First-principles data

[DFT-PBEsol] CuIrSe4Sn (Imma): theoretical min. direct gap = 0.193 eV
[SCAN0] Be2HgSSe2 (Cmc21): theoretical min. direct gap = 3.779 eV
[DFT-HSE06] CdCl12Cs4In2 (R-3m), in the Cs4CdBi2Cl12 lattice: theoretical min. direct gap = 3.077 eV
[DFT-PBEsol] Cd2Hg2MgTe5 (Imm2), under biaxial strain of +4.5% in the (001) plane (remark: doubtful: the gap is so narrow that the bands may be crossed or inverted): theoretical min. direct gap = 0.049 eV
[PBEsol0] CCl3F (Pnma): theoretical min. direct gap = 7.277 eV
[DFT-HSE06] AlLaPbS4 (P21/m), in the BaLaAlS4 lattice: theoretical min. direct gap = 3.291 eV
[vdW-DF3-opt1] F6K2LaNa (I4/m), (001) in-plane biaxial strain of +1.5%, no out-of-plane cell relaxation: theoretical min. direct gap = 6.104 eV
[HSE06+D3(BJ)] Hf2S6Ti (C2/m): theoretical min. direct gap = 1.344 eV
[DFT-r2SCAN] HgS5SeZn5 (P3m1), [0001] axis strained uniaxially by -0.8%: theoretical min. direct gap = 1.459 eV
[PBE0] BeCuGaSe3 (Cc): theoretical min. direct gap = 2.784 eV
[WC] LiNbO3 (R3m): theoretical min. direct gap = 3.825 eV; vs experimental value: LiNbO3 (R3c): smallest direct gap 4.12 eV (optical absorption)
[B3PW91] AsS2 (C2/m): theoretical min. direct gap = 2.631 eV